First-principles data

crystal & symmetry & case & theory & remark & result & expt. \\
\hline
PdUAs$_2$ & P4/nmm & - & DFT-PBEsol & - & near-Fermi-level density of states (DOS, window half-width ≈ 0.4 eV) 1.455 states/eV per atom; largest on-site spin moment 1.301 μ_B & ordered moment = 1.69 μB (for U, 8.7 K, neutron diffraction) \\
Ni$_4$Pd$_5$ & Immm & uniaxial ε_[100] = +2%, ε$_⊥$ = 0 & SevenNet-0 (machine-learned potential) & - & energy relative to the unstrained structure 4.473 meV atom⁻¹; uniaxial stress σ (positive in tension) 5.119 GPa & - \\
Cu$_4$Pd$_3$Mn & Immm & - & DFT (LDA) & - & magnetization M 0.54 μB/atom & - \\
ZrHf$_3$O$_8$ & P$\bar{4}$m2 & (001) biaxial strain, ε = -1% & HSE06@PBE & - & calculated lowest direct band-gap energy E$_{dir}$ 6.509 eV & - \\
AgCu & Pmma & - & MACE-MPA-0 (machine-learned potential) & - & bulk modulus B 103 GPa & - \\
AlW$_2$TiC$_2$ & P6$_3$/mmc & (0001) biaxial strain, ε = -1.5% & DFT-PBEsol & - & near-Fermi-level density of states (DOS, window half-width ≈ 0.4 eV) 0.397 states/eV per atom; energy relative to the unstrained structure 8.799 meV atom⁻¹; mean biaxial stress (tension positive) -8.128 GPa & - \\
C12H8AgN5Se3 & C2 & - & rVV10 & - & hole effective mass m$_h$* harmonically averaged over directions 0.406 m_0 & - \\
Mg$_2$HgSeTe$_2$ & C222 & - & MACE-MPA-0 (machine-learned potential) & - & formation enthalpy -0.64 eV/atom & - \\
CdBaAsF & P4/nmm & +1.5% [001] uniaxial strain & DFT (LDA) & - & average volume per atom 22.0 Å3/atom & - \\
Ga$_3$AuCa & I4mm & - & DFT-r2SCAN & - & average volume per atom 19.8 Å3/atom & - \\
Cu3AgIn5 & I-4m2 & - & SCAN+rVV10 & - & near-Fermi-level density of states (DOS, window half-width ≈ 0.2 eV) 0.296 states/eV per atom & - \\
Cs$_2$TeO$_4$ & I4/mmm & - & RPA@r²SCAN & doubtful: it includes the strain energy of another functional's geometry & formation enthalpy -1.50 eV/atom & - \\
powellite (MoCaO$_4$) & - & +4.5% [110]/[001] shear strain & DFT-r2SCAN & doubtful & hole effective mass m$_h$* harmonically averaged over directions 2.171 m_0 & - \\
ZnHg$_2$CdO$_4$ & Cmmm & - & SCAN & - & near-Fermi-level density of states (DOS, window half-width ≈ 0.2 eV) 0.148 states/eV per atom & - \\
Ag2SiTe3 & Imm2 & -0.75% uniaxial strain along [100] & HSEsol & - & calculated E$_g$ 0.00 eV & - \\
FeCo$_7$ & Imm2 & - & DFT-PBEsol & doubtful: the average over energy may be far from the value at the Fermi level itself, and can even change the other way & near-Fermi-level density of states (DOS, window half-width ≈ 0.2 eV) 0.939 states/eV per atom & - \\
ZnCdSSe & Pmm2 & - & TM & doubtful: it includes the strain energy of another functional's geometry & formation enthalpy -0.61 eV/atom & - \\
Ni$_9$Co$_2$As & P4/mmm & (001) biaxial strain, ε = -1.6% & CHGNet 0.3.0 (machine-learned potential) & - & average volume per atom 11.0 Å3/atom & - \\
BiPd$_6$As & R$\bar{3}$m & +1.5% [0001] uniaxial strain & DFT-r2SCAN & - & average volume per atom 16.5 Å3/atom & - \\
ScPd4ZnGa2 & P4/mmm & P4/mmm order with 67% unlike pairs & PBEsol+DMFT & - & largest long-lived d-shell local moment in the paramagnetic state 0.007 μ_B; largest instantaneous d-shell magnetic moment 0.692 μ_B; quasiparticle mass enhancement 1/Z 1.010 & - \\
Ni$_5$B$_2$ & Cmmm & spins antiparallel between neighbouring (100) planes & DFT-r2SCAN & doubtful: a label or description may not fit the structure that was computed & density 8.225 g/cm^3; mean distance to the closest neighbouring atom 2.043 Å & - \\
TlBiSeTe & P$\bar{6}$m2 & - & PET-OMat-S (machine-learned potential) & - & elastic stiffness coefficient c$_{44}$ 14.42 GPa; Poisson's ratio (Voigt–Reuss–Hill average) 0.309; v$_L$ (polycrystal) 2.550 km/s; polycrystalline transverse sound velocity 1.340 km/s; θ$_D$ from the mean sound velocity 138.2 K & - \\
PbCd4S3Se2 & C2/m & - & DFT-PBEsol & - & average volume per atom 21.9 Å3/atom & - \\
Ga$_2$Se$_2$Te & I4$_1$md & (100) biaxial strain, ε = +0.5% & MS-PBEl & - & energy relative to the unstrained structure 0.250 meV atom⁻¹; mean biaxial stress (tension positive) 0.300 GPa & - \\
NbRu2Zn & Fm-3m & on the lattice of WRu2Zn & HSEsol & - & calculated E$_g$ 0.00 eV & - \\
InScY$_2$N$_4$ & Fmmm & - & DFT-PBEsol & - & average volume per atom 13.1 Å3/atom & - \\
Ni$_5$PdFe$_3$Mn & Pmm2 & - & DFT-r2SCAN & doubtful: it relaxed to a cell whose proportions differ from the given one's by over 8% & v$_L$ (polycrystal) 5.570 km/s; polycrystalline transverse sound velocity 2.849 km/s; θ$_D$ from the mean sound velocity 416.8 K & - \\
TaRb$_3$Te$_4$ & I$\bar{4}$3m & - & DFT-r2SCAN & - & electron effective mass m* 0.84 m_0 & - \\
Pt$_4$RhCuTi$_6$ & Pmmm & - & HISS & - & calculated E$_g$ 0.00 eV & - \\
Mn$_2$NbTi & P4/mmm & fixed HfNbMn$_2$ cell & DFT-PBEsol & doubtful & avg. Fermi velocity v$_F$ 3.666 10⁵ m/s & - \\
C$_{16}$H$_4$Cl$_4$N$_4$ & P$\bar{1}$ & - & DD-PBE0 & - & calculated E$_g$ 3.02 eV & - \\
C8H4Cl2N2 & C2/c & at 2 GPa & HSE06+D3(BJ) & - & calculated E$_g$ 3.16 eV & - \\